DFT results

crystal & symmetry & system & theory & remark & result & observed \\
\hline
hexagonal hafnium niobium tungsten nitride (HfNb$_2$WN$_4$) & P$\bar{6}$m2, hexagonal & - & r²SCAN & - & lattice constant a 2.975 Å; lattice constant c 11.20 Å & - \\
monoclinic Fe-Pt-Pd compound Fe$_4$Pt$_3$Pd$_2$ & C2/m, monoclinic & (001) surface, slab thickness = 15.3 Å & r2SCAN+rVV10 & - & magnetic moment 1.7 μB per atom & - \\
WC-type ruthenium monoboride & - & molybdenum substitutional on ruthenium (MoRu), substituted fraction x = 1/18 & GGA-PBEsol & - & ΔE$_{sub}$ 0.7 eV & - \\
Pt12PdIn3 & P4/mmm & Cd substituting for In (site 1 of 2), 1 in 6 & r2SCAN+D3(BJ) & doubtful: it includes the strain energy of another functional's geometry & ΔE$_{sub}$ 0.8 eV & - \\
Nb5Te4 & I4/m & - & r²SCAN & - & average volume per atom 22 Å³/atom & volume 21.63 Å³/atom (diffraction) \\
HfZr2PtAuNiAl3 & Imm2 & - & GGA-PBEsol & - & E$_f$ -0.8 eV atom⁻¹ & - \\
Ba3NiO4 & R-3c & F substituting for O (next to 6 Ba), 1 in 16 & GGA-PBEsol & - & ΔE$_{sub}$ -1.7 eV & - \\
Ca3IrAl3Si2 & P-62m & (10-10) surface, 5.9 Å film & r2SCAN+rVV10 & - & surface energy γ 1.4 J/m2 & - \\
B-tantalum pentoxide & C2/c, monoclinic & (001) surface, slab thickness = 8.0 Å & WC & - & valence band maximum below the vacuum level 8.3 eV & - \\
trigonal BaIrGeO$_6$ & P312, trigonal & (11$\bar{2}$0) surface, slab thickness = 7.7 Å & r²SCAN & not the ground state & ⟨d$_{NN}$⟩ 1.900 Å; height difference between the highest and lowest nuclei in the film 7.753 Å; separation of the closest pair of atoms 1.706 Å & - \\
rhombohedral In$_4$NAs$_2$Sb & R3m, rhombohedral & neutral indium on the arsenic site (InAs) (site 1 of 2), supercell size: 32 atoms & r²SCAN & - & density of states N(E) averaged over approximately E$_F$ ± 0.4 eV 0.158 states/eV per atom & - \\
monoclinic ordered Sn$_{0.5}$Ge$_{0.5}$Se$_{0.25}$S$_{0.25}$Te$_{0.5}$ & Pm, monoclinic & - & r2SCAN+rVV10 & - & average volume per atom 27 Å³/atom & - \\
Ba3AlSn2O9 & P-3m1 & neutral Sn vacancy, 30-atom cell, from the pure elements & GGA-PBEsol & - & formation energy 10.6 eV & - \\
tetragonal Ti-Au-Cu compound TiAu$_2$Cu & P4/mmm, tetragonal & palladium substitutional on gold (PdAu), substituted fraction x = 1/16 & HSE & - & ΔE$_{sub}$ -0.4 eV & - \\
orthorhombic SiS2 & Ibam & - & HSE & - & theoretical largest energy gap near the Fermi level 3.696 eV; theoretical HOMO-LUMO gap 3.696 eV & - \\
Sr2ZnPAs & P21/m & - & r²SCAN & - & effective mass of electrons 0.57 m_0 & - \\